Compound & Symmetry & Case & expt. & Theory & Remark & Computed electronic band gap [eV] \\
\hline
hexagonal Au3Ag3Sn2 & P-6m2 & lattice fixed to that of Ni3Ag3Sn2 & - & AM05 & - & 0.00 \\
tetragonal SrMg2Al2 & I4/mmm & lattice fixed to that of SrMg2In2 & - & HISS & - & 0.00 \\
3C-BaOsO3 & - & pressure: 4 GPa & BaOsO3 (Pm-3m) at ambient pressure: band gap = 0 eV (a metal, no gap) & GGA-PBEsol & - & 0.00 \\
orthorhombic ordered Ta3Te1.5S0.5 & Amm2 & uniaxial strain ∥ [010]: -3%, transverse dimensions constant & - & vdW-DF & - & 0.00 \\
tetragonal rubidium hexabromotellurate & I4/m & - & Rb2TeBr6 (Fm-3m): optical gap = 2.0 eV (300 K, diffuse reflectance) & evGW@r²SCAN & - & 4.10 \\
monoclinic ordered Al0.5In0.5Te & Cm & - & - & HSEsol & - & 0.00 \\
orthorhombic ordered Cs0.5K0.25Rb0.25AuSe & Imm2 & -1% strain applied along the [100] axis & - & optB86b-vdW & - & 1.64 \\
cubic TiV2Ru & F-43m & pressure: 9 GPa & - & HSE06 & - & 0.00 \\
GaAl3P2As2 & Pmm2 & at 3 GPa & - & HSE06 & - & 2.05 \\
V2Mn3Al & Cmmm & +1.6% uniaxial strain along [100] & - & TM & doubtful & 0.00 \\
monoclinic PtSnSeS2 & C2/m & biaxially strained by -0.75% in the (010) plane & - & EV93 & - & 1.41 \\
B2 ruthenium aluminide & Pm-3m & shear strain of +3% between the [001] and [110] directions & unstrained RuAl (Pm-3m): band gap = 0 eV (metallic, no gap) & optB88-vdW & - & 0.00 \\
trigonal ZrMo2SiC4 & P3m1 & - & - & HSE06 & - & 0.00 \\
rhombohedral Y2PtAl3 & R-3m & - & - & HSE06 & - & 0.00 \\
CsCaCO3F & P-6m2 & on the lattice of CsPbCO3F & - & GGA-PBEsol & - & 4.09 \\
BCT-zinc oxide & - & - & ZnO (P63mc): band gap = 3.2 eV (300 K) & GW (G0W0 from PBEsol) & - & 2.18 \\